| Formula | Space group | System | Method | Remark | Highest Γ-point phonon frequency [1/cm] | experimental value |
|---|---|---|---|---|---|---|
| Ti2Si3C5 | P3m1 | - | DFT (PBEsol) | without LO-TO splitting | 850 | - |
| HgZnSSe | Pmm2 | - | DFT (PBE) | without LO-TO splitting | 248 | - |
| ordered Ni2In0.5Ga0.5Zn | Pmmm, No. 47 | - | PET-OMat-S (machine-learned potential) | without LO-TO splitting | 255 | - |
| wurtzite lithium chloride | - | uniaxially strained by +0.8% along [0001] | DFT (PBE) | without LO-TO splitting | 363 | LiCl (Fm-3m): highest zone-centre phonon 201 cm⁻¹ (film, far-infrared transmission) |
| carborundum (SiC) | P63/mmc, No. 194 | uniaxially strained by -2% along [11-20] | CHGNet 0.3.0 (machine-learned potential) | without LO-TO splitting | 693 | unstrained SiC (3C (zinc blende), F-43m): highest zone-centre phonon 797.5 cm⁻¹ (292 K, FTIR reflectance) |
| zirconium disulphide (ZrS2) | Fd-3m, No. 227 | - | DFT (PBEsol) | without LO-TO splitting | 328 | ZrS2 (1T trigonal, P-3m1): highest zone-centre phonon 334 cm⁻¹ (300 K, micro-Raman spectroscopy) |
| ordered Ta0.5Nb0.5C | P-6m2, No. 187 | under an applied pressure of 20 GPa | PET-OMAD-S (machine-learned potential) | without LO-TO splitting | 716 | - |
| TiW | Pm-3m | - | DFT (PBE) | without LO-TO splitting | 239 | - |